Simulation summary

KSbSe2 in P2/c, +4.5% uniaxial strain along [001], other dimensions held / HSE06@PBE / calculated min. direct gap: 1.947 eV
BaSrTi₂O₆ in Pmm2, at a pressure of 3 GPa / DFT-PBEsol / calculated min. direct gap: 2.104 eV [lab value: BaSrTi2O6 (alloy, Pm-3m): smallest direct gap 3.96 eV (film, optical transmittance)]
Y₃In₄AlN₈ in C222 / DFT-PBE / calculated min. direct gap: 0.903 eV
Sr₃HfTi₂O₉ in P3̄m1, -3% biaxial strain parallel to (0001) / DFT-HSE06 / calculated min. direct gap: 4.029 eV
HfTiO₄ in C2/m / HSEsol / calculated min. direct gap: 4.564 eV
SrH₄O₃ in Pmc2₁, -0.8% biaxial strain parallel to (100) / PBE+D3(BJ) / calculated min. direct gap: 4.489 eV
YAlO3 in R3c, on the lattice of ScAlO3 / DFT-PBE / calculated min. direct gap: 5.356 eV
ZrTiO₄ in I4̄m2, +3% biaxial strain parallel to (001) / DFT-HSE06 / calculated min. direct gap: 3.752 eV [lab value: unstrained ZrTiO4 (alloy, Pbcn): band gap 3.65 eV (diffuse reflectance at room temperature)]
GaB₂N₂P in Cm / HSEsol / calculated min. direct gap: 2.378 eV
LiO4Br, sheet, on the lattice of LiO4I / PBE+D3(BJ) / calculated min. direct gap: 3.412 eV
LiAgTaNbO6 in R3 / SCAN / calculated min. direct gap: 2.516 eV
WMoO4 in P-6m2, +2% biaxial strain in the (0001) plane / PBE+D3(BJ) (remark: doubtful: the gap is so narrow that the bands may be crossed or inverted) / calculated min. direct gap: 1.160 eV